chalcopyrite copper indium sulfide (space group I-42d) / PET-MAD-S 1.6 (machine-learned potential) / min. optical phonon freq. at Γ (imag. as negative) 62.98 cm-1
CaAl2GaSi (space group I4mm) / HSE06 / volume per atom 19 Å³/atom
lanthanum trialuminide (space group Pmmn) / HSE06 (remark: doubtful: it includes the strain energy of another functional's geometry) / ΔE (vs. P63/mmc phase) 57.60 meV per atom
W3Ta2Zr (space group P2/m) / PBEsol / min. optical phonon freq. at Γ (imag. as negative) 89.62 cm-1 / λe-ph 0.721 / electron mean free path λ (300 K) 4.952 nm
PbS2 (space group Pa-3) / PBEsol / volume per atom 27 Å³/atom
SrO (space group P63/mmc) / PBEsol / lattice thermal conductivity (κxx + κyy + κzz)/3 at room temperature 8.068 W/m-K / lattice contribution to the thermal conductivity normal to the c axis at room temperature 7.688 W/m-K / κph ∥ c at room temperature 8.828 W/m-K / average κL at room temperature (isotopically pure) 8.091 W/m-K; vs measured: SrO (Fm-3m): thermal conductivity 10 W/(m K) (300 K), thermal conductivity 10 W/(m K) (ceramic, 298 K); SrO (rocksalt, Fm-3m): thermal conductivity 11 W/(m K) (270 K)
CsHSe (space group P21/m) / r2SCAN / min. optical phonon freq. at Γ (imag. as negative) 20.39 cm-1 / mean clamped-ion dielectric constant 2.845 / orientationally averaged refractive index in the long-wavelength limit 1.687
TiFeNiAl (space group F-43m), +3% biaxial strain in the (001) plane / mBEEF / volume per atom 13 Å³/atom
ordered Y2In0.5Ga0.5N3 (space group P2/m) / HSE06 / E_f -1.1 eV atom⁻¹
Al3PtNb2 (space group P3m1) / PBEsol / E_f -0.2 eV atom⁻¹
GaTaO4 (space group Pnc2) / HSE06 / E_f -2.5 eV atom⁻¹
BaPt2Zn2 (space group I4/mmm), at 3 GPa / LDA / density of states within about 0.2 eV of the Fermi energy 0.374 states/eV per atom